SevenNet-0 (machine-learned potential) gives monoclinic TiSi2O6 (space group C2) a mean atomic volume of 15.9 Å³/atom.
EAM (force field) gives PtPdAu2 (space group P2/m) (+1% uniaxial strain along [001]) a mean atomic volume of 15.9 Å³/atom.
Experimentally, unstrained LaCu2Sn2 (P4/nmm) has a volume of 20.94 Å³/atom (diffraction). PET-MAD-S 1.6 (machine-learned potential) predicts that tetragonal LaCu2Sn2 (space group P4/nmm) (+3% [001] uniaxial strain) has a mean atomic volume of 21.5 Å³/atom.
PET-MAD-S 1.6 (machine-learned potential) predicts that YSc2Ga2N5 (space group R-3m) has a mean atomic volume of 11.1 Å³/atom.
SevenNet-l3i5 (machine-learned potential) gives tetragonal Cu2AlN2I (space group I-4m2) a mean atomic volume of 13.8 Å³/atom.
In the lab, MgO (Fm-3m) shows a volume of 9.33 Å³/atom (diffraction). GGA-PBEsol gives B3 magnesium oxide a mean atomic volume of 11.9 Å³/atom.
SCAN predicts that Sn3Si5 (space group Cmm2) has a mean atomic volume of 25.0 Å³/atom.
GGA-PBE predicts that hexagonal Cu2SnBi (space group P-6m2) has a mean atomic volume of 20.8 Å³/atom.
When unstrained BN (F-43m) is measured, the volume is 5.91 Å³/atom (diffraction). PET-OMAD-S (machine-learned potential) predicts that w-BN (space group P63mc) (-1.2% uniaxial strain along [1-100]) has a mean atomic volume of 5.8 Å³/atom.
r²SCAN gives orthorhombic Ti4CN3 (space group Pmmm) (at a pressure of 12 GPa) a mean atomic volume of 9.3 Å³/atom.
Measurements on YSe (Fm-3m) find a volume of 23.19 Å³/atom (diffraction). GGA-PBEsol predicts that B1 yttrium monoselenide has a mean atomic volume of 23.0 Å³/atom.
PET-OMAD-S (machine-learned potential) gives cubic KNbH3 (space group Pm-3m) ((111) in-plane biaxial strain of -2%) a mean atomic volume of 12.0 Å³/atom.
LDA predicts that orthorhombic Sn8SiC (space group Imm2) has a mean atomic volume of 27.4 Å³/atom.
GGA-PBEsol gives CdMnSeTe (space group Cm) (-1.5% uniaxial strain along [100]) a mean atomic volume of 28.5 Å³/atom.
GGA-PBEsol gives RhCuAl4 (space group Cmmm) a mean atomic volume of 16.2 Å³/atom.
PET-OMat-S (machine-learned potential) predicts that monoclinic TiVO4 (space group Pc) has a mean atomic volume of 10.6 Å³/atom.
PBE+D3(BJ) gives trigonal WReS2Se2 (space group P3m1) a mean atomic volume of 18.3 Å³/atom.
GFN1-xTB (tight binding) gives trigonal Ge5Si (space group P3m1) ((11-20) in-plane biaxial strain of +2.25%) a mean atomic volume of 24.7 Å³/atom.
MACE-MPA-0 (machine-learned potential) predicts that trigonal HgCd3S2Se2 (space group P3m1) ((0001) in-plane biaxial strain of +2%) has a mean atomic volume of 29.2 Å³/atom.
GGA-PBEsol gives cubic AgInCr4Se8 (space group F-43m) a mean atomic volume of 21.5 Å³/atom.
GFN1-xTB (tight binding) gives trigonal GeSi3 (space group P3m1) a mean atomic volume of 22.6 Å³/atom.
MACE-MPA-0 (machine-learned potential) gives rhombohedral CdMgS2 (space group R3m) a mean atomic volume of 24.7 Å³/atom.
PBE+U predicts that cubic Ag3VO3 (space group I-43m) has a mean atomic volume of 21.1 Å³/atom.
PBE+U gives orthorhombic NaYCrO4 (space group Pbcm) a mean atomic volume of 12.3 Å³/atom.
LDA gives tetragonal In2SbAs (space group P-4m2) a mean atomic volume of 30.5 Å³/atom.
GGA-PBEsol predicts that tetragonal Ti2RuCu (space group P4/mmm) has a mean atomic volume of 14.1 Å³/atom.
GGA-PBE predicts that orthorhombic LaNi3Si2 (space group Imma) has a mean atomic volume of 14.8 Å³/atom.
GGA-PBEsol predicts that orthorhombic In2Al2PBi3 (space group Pmm2) has a mean atomic volume of 31.3 Å³/atom.
rSCAN gives trigonal In3P2As (space group P3m1) a mean atomic volume of 26.5 Å³/atom.
PET-OMat-S (machine-learned potential) gives WCrO4 (space group P-421m) (-1.5% biaxial strain in the (110) plane) (remark: doubtful: it relaxed to a cell whose proportions differ from the given one's by over 8%) a mean atomic volume of 11.0 Å³/atom.
PET-OMAD-S (machine-learned potential) gives monoclinic InGa3N4 (space group Pm) (+1% [010] uniaxial strain) a mean atomic volume of 12.4 Å³/atom.
GGA-PBEsol gives orthorhombic AgAlSeS (space group I212121) a mean atomic volume of 22.3 Å³/atom.